Simulation summary

We ran MACE-MPA-0 (machine-learned potential) on NpFe2Si2 (I4/mmm) (+4.5% biaxial strain in the (001) plane) and found that its volume is 15.7 Å³ per atom.
We ran r2SCAN on V3CAs (Cmcm) and found that its volume is 12.0 Å³ per atom. As measured, it has a volume of 12.21 Å³/atom (diffraction).
When CoTaScSi2 (C2/m) (ε_biax = -1% in the (010) plane) is calculated with r2SCAN, the volume is 14.5 Å³ per atom.
When tungsten (Pm-3n) is calculated with MACE-MPA-0 (machine-learned potential), the volume is 16.2 Å³ per atom. Experimentally, it has a volume of 16.42 Å³/atom (diffraction).
We ran r2SCAN on silica (P2_1) and found that its volume is 14.9 Å³ per atom. In experiments on SiO2 (P3221), the volume is 12.55 Å³/atom (diffraction).
When CuBa2O3 (Immm) is calculated with LDA, the volume is 16.2 Å³ per atom.
We ran r2SCAN+SOC on CdRh6Ir (P4/mmm) and found that its volume is 14.4 Å³ per atom.
We ran PET-MAD-S 1.6 (machine-learned potential) on Pb2Tl2KCs (P4mm) and found that its volume is 39.9 Å³ per atom.
When body-centered cubic palladium is calculated with HSE06, the volume is 15.0 Å³ per atom. Experimentally, Pd (Fm-3m) has a volume of 14.75 Å³/atom (diffraction).
When Mn2Ga3 (P-3m1) (spins ferromagnetic) is calculated with PBEsol, the volume is 14.4 Å³ per atom.
We ran PET-OMat-S (machine-learned potential) on Nb2Co (I4/mcm) and found that its volume is 15.7 Å³ per atom.
When Cd3Hg2Se2Te3 (Cm) (+1.6% biaxial strain in the (001) plane) is calculated with r2SCAN, the volume is 33.4 Å³ per atom.
When NbWCo3 (Cc) is calculated with PBEsol, the volume is 12.6 Å³ per atom.
We ran PBEsol on Zn2Rh4TiMg (P4/mmm) (100% unlike-species pairs, P4/mmm ordering) and found that its volume is 13.7 Å³ per atom.
We ran PBEsol on Lu3ScGe4 (Cm) and found that its volume is 20.0 Å³ per atom.
We ran r2SCAN on Ru3CoSc4C8 (I-42m) (at 6 GPa) and found that its volume is 10.9 Å³ per atom.
We ran r2SCAN+D3(BJ) on nevskite (bismuth monoselenide) (P-3m1) and found that its volume is 30.0 Å³ per atom. Experiment gives BiSe (Fm-3m) a volume of 26.87 Å³/atom (diffraction).
When Ag2Mg2SrBa (Fmm2) is calculated with PBEsol, the volume is 28.9 Å³ per atom.
When Ru3PtPdNi7 (Pmmm) is calculated with SevenNet-l3i5 (machine-learned potential), the volume is 12.5 Å³ per atom.
When Pt3Fe2Mo (P4/mmm) (ε_biax = -0.8% in the (001) plane) is calculated with PBEsol, the volume is 13.8 Å³ per atom.
We ran BEEF-vdW on KBiZr2O6 (R3) and found that its volume is 14.9 Å³ per atom.
When ZnLi4Hf (F-43m) is calculated with PET-OMat-S (machine-learned potential), the volume is 16.1 Å³ per atom.
We ran PBEsol on Mg3SiO (Imma) and found that its volume is 14.7 Å³ per atom.
We ran PET-OMat-S (machine-learned potential) on Al3Zn3Hf2 (Pmmm) and found that its volume is 16.6 Å³ per atom.